Simulation summary

## germania (GeO2), (001) film, ~9 Å thick, outermost O replaced by S
rev-vdW-DF2 results
calculated band gap: 0.00 eV

## Hf2ZrSe6 (P-31m, trigonal), sheet, 1 monolayer
DFT (LDA) results
calculated band gap: 0.35 eV

## rucklidgeite (PbBi2Te4), sheet, 1 monolayer
DFT-HSE06 results
calculated band gap: 1.38 eV
measured: PbBi2Te4 (R-3m): band gap = 0.23 eV (an indirect gap, at 17 K, by angle-resolved photoemission, on a single crystal)

## θ-aluminum oxide, (100) facet, thickness t = 22.9 Å
HSE06@PBE results
calculated band gap: 6.15 eV
measured: bulk Al2O3 (θ, C2/m): band gap = 7.4 eV

## Pb3SSe2 (Immm, orthorhombic), (001) facet, thickness t = 12.8 Å
DFT-HSE06 results
calculated band gap: 1.49 eV

## GeBiSbTe4 (R3m, rhombohedral)
DFT-HSE06 results
remark: doubtful: the step to a band edge, which was taken from another method's bands, may not hold here
calculated band gap: 0.37 eV
measured: GeBiSbTe4 (trigonal, R-3m): band gap = 0.2 eV

## Ba2ZrSnO6 (Fm-3m, cubic)
HSE03 results
calculated band gap: 5.59 eV
measured: BaZr0.5Sn0.5O3 (alloy, Pm-3m): band gap = 4.2 eV (UV-vis diffuse reflectance at room temperature)

## ordered InSe0.5S0.5 (P-3m1, trigonal)
PBEsol+D3(BJ) results
calculated band gap: 0.46 eV

## tellurium (Te) (C2, monoclinic)
r2SCAN+rVV10 results
calculated band gap: 0.29 eV
measured: Te (P3121): band gap = 0.32 eV (298 K)

## GeSc2Se4 (I-4m2, tetragonal)
DFT (LDA) results
calculated band gap: 0.45 eV

## SrCd2As2 (P-3m1, trigonal)
DFT-PBE results
calculated band gap: 0.25 eV

## GeSi2 (C2/c, monoclinic), (001) facet, d_slab = 12.9 Å, hydrogen termination
HSE06@PBE results
calculated band gap: 1.26 eV

## HgZnSeTe (P3m1, trigonal), (11-20) facet, thickness t = 8.5 Å
DFT-PBEsol results
calculated band gap: 1.22 eV

## InGa4Al3Sb4As4 (Pm, monoclinic)
DFT-HSE06 results
calculated band gap: 0.80 eV

## stannous sulfate (SnSO4) (Pnma, orthorhombic)
HSE06@PBE results
calculated band gap: 5.05 eV

## ferroelectric lithium tantalate (R3c, rhombohedral)
HSE06@PBE results
calculated band gap: 5.65 eV
measured: optical gap = 4.64 eV (single crystal, optical absorption)